DFT results

With PET-MAD-S 1.6 (machine-learned potential), we obtain for orthorhombic lanthanum orthotantalate (-1.5% (100) biaxial strain) (remark: without LO-TO splitting) a highest zone-center phonon frequency of 817 cm⁻¹. In experiments on unstrained LaTaO4 (P21/c), the highest zone-centre phonon is 832 cm⁻¹ (polycrystal, 97.5% dense, infrared reflectivity fit). Calculations on trigonal lithium metaniobate (under biaxial strain of +2% in the (0001) plane, other dimensions fixed) with DFT (PBEsol) yield a static dielectric constant of 41.4. Measurements on unstrained LiNbO3 (R3c) find a static permittivity of 28 (single crystal, 298 K, component along modulating field). With WC, we obtain for indium orthoarsenate (I41/a, No. 88) a volume of 11.1 Å³ per atom. Calculations on Pd6HfSn (Fm-3m, No. 225) with DFT-LDA yield a longitudinal speed of sound in a polycrystal of 5.058 km/s, a transverse speed of sound in a polycrystal of 2.627 km/s and an elastic Debye temperature of 353.7 K. With DFT (PBEsol), we obtain for TiRu2 (Cmmm, No. 65) a longitudinal speed of sound in a polycrystal of 5.914 km/s, a transverse speed of sound in a polycrystal of 2.746 km/s and an elastic Debye temperature of 381.6 K. Calculations on Ca2AuAs (Fm-3m) with DFT-LDA yield a volume of 22.0 Å³ per atom. With MACE-MPA-0 (machine-learned potential), we obtain for CdZn3Se4 (Pmm2, No. 25) a formation energy of -0.69 eV per atom. With DFT (PBEsol), we obtain for Hf2MnRh (P4/mmm, No. 123) a lowest optical phonon at the zone centre (negative if imaginary) of 84.22 cm⁻¹. With DFT (PBEsol), we obtain for TaWGe2Si2 (C2/m, No. 12) (remark: without LO-TO splitting) a highest zone-center phonon frequency of 355 cm⁻¹. With SevenNet-l3i5 (machine-learned potential), we obtain for TaAu4 (C2/m) (on the lattice of VAu4) a highest zone-centre vibration of the computed cell of 146.1 cm⁻¹. With HSE06 hybrid DFT, we obtain for Sn2ZnN (P63/mmc) (on the lattice of Ti2ZnN) a lowest optical phonon at the zone centre (negative if imaginary) of -76.83 cm⁻¹. With DFT-LDA, we obtain for vaesite (nickel disulphide) a density of states within about 0.4 eV of the Fermi level of 0.685 states/eV per atom.